* Ba4 Cr2 S9 U1 [P321, #150], (11-20) facet, outermost layer 2 Ba, subsurface 2 Ba and 2 S, from the bulk band edges: r²SCAN+rVV10 electron affinity 2.5 eV
* Cd1 Ge2 P4 Zn1 [I-4, #82], (100) facet, outermost layer 2 P, subsurface CdZnGe2, from the bulk band edges: HSE electron affinity 3.7 eV
* Ba1 Ge1 O5 Zr1 [C2/c, #15], (110) facet, outermost layer O, subsurface Ba, from the bulk band edges: HSE electron affinity 2.8 eV
* Ba1 O4 U1 [Pbcm, #57], (102) facet, outermost layer O, subsurface O and 2 O, from the bulk band edges: r²SCAN electron affinity 3.9 eV
* Fe1 Mn1 Te2 [P-4m2, #115], (001) facet, outermost layer Te, subsurface MnFe, from the bulk band edges: r²SCAN+rVV10 electron affinity 4.5 eV
* Al2 Ba1 O4 [P6_322, #182], (0001) facet, outermost layer Al, subsurface 3 O, from the bulk band edges: r²SCAN electron affinity 1.8 eV
* Mg2 N2 Zn1 [I4/mmm, #139], (110) facet, outermost layer Mg2 N2 Zn1, subsurface Mg2 N2 Zn1, from the bulk band edges: r²SCAN electron affinity 3.6 eV
* Ca1 Cu2 F9 [P321, #150], (01-11) facet, outermost layer half a layer of F, subsurface F and 3 F, from the bulk band edges: HSE (remark: The work function lies outside the usual range, so it may be wrong; The electron affinity lies outside the usual range, so it may be wrong) electron affinity 8.5 eV
* α-GeSe [Pnma], (201) surface, ending in Se over Se and 2 Ge, from the bulk band edges: r²SCAN+rVV10 electron affinity 4.3 eV; vs experimental value: GeSe (Pnma): electron affinity 4.27 eV (ionisation energy less the band gap)
* Al2 O6 Sr3 [I4/mmm, #139], (105) facet, outermost layer O, subsurface O, from the bulk band edges: HSE electron affinity 1.8 eV
* SrCu2GeS4 [P3221], (10-10) surface, ending in S over Cu, from the bulk band edges: HSE electron affinity 3.1 eV
* Ni2W(CN)8 [I4/mcm], (112) surface, ending in C2N2 over Ni2W2, from the bulk band edges: r²SCAN electron affinity 3.8 eV
* double perovskite Sr2InTaO6, (010) facet, outermost layer O, subsurface O and SrO, from the bulk band edges: r²SCAN electron affinity 2.1 eV
* C5H9Cl5MoNO2 [P2_1, #4], (100) facet, outermost layer H, subsurface H, half a layer of H, 2 C, half a layer of H, OH and Cl, from the bulk band edges: HSE electron affinity 3.3 eV
* In4 Se3 [Pnnm, #58], (100) facet, outermost layer InSe2, subsurface InSe, from the bulk band edges: r²SCAN+rVV10 electron affinity 5.0 eV
* Fe1 K1 Na2 O3 [Pnma, #62], (001) facet, outermost layer 2 Na, subsurface O, from the bulk band edges: r²SCAN+U electron affinity -1.1 eV
* Co3Fe(PO4)4 [Pm], (010) surface, ending in 2 O over Co2P2O4, from the bulk band edges: r²SCAN+U electron affinity 7.3 eV
* HfS2 [R-3m], (0001) surface, ending in S over Hf, S and S, from the bulk band edges: r²SCAN+rVV10 electron affinity 5.3 eV
* Cl1 O1 Sb1 [P2_1/c, #14], (100) facet, outermost layer Cl, subsurface Sb and Cl, from the bulk band edges: r²SCAN electron affinity 3.5 eV
* PbBiVO5 [C2/m], (11-1) surface, ending in Pb over O, from the bulk band edges: r²SCAN electron affinity 2.3 eV
* rock-salt MgS, (110) facet, outermost layer MgS, subsurface MgS, from the bulk band edges: HSE electron affinity 2.3 eV
* cubic antiperovskite Sr3BiN, (210) facet, outermost layer half a layer of SrBi, subsurface Sr2N, from the bulk band edges: HSE electron affinity 2.0 eV
* Ge5 Si11 [P1, #1], (010) facet, outermost layer Si, subsurface Ge, Si, Si and Ge, from the bulk band edges: HSE electron affinity 3.6 eV
* LuAlO3 perovskite, (001) facet, outermost layer O, subsurface 2 O and Lu, from the bulk band edges: HSE electron affinity -0.7 eV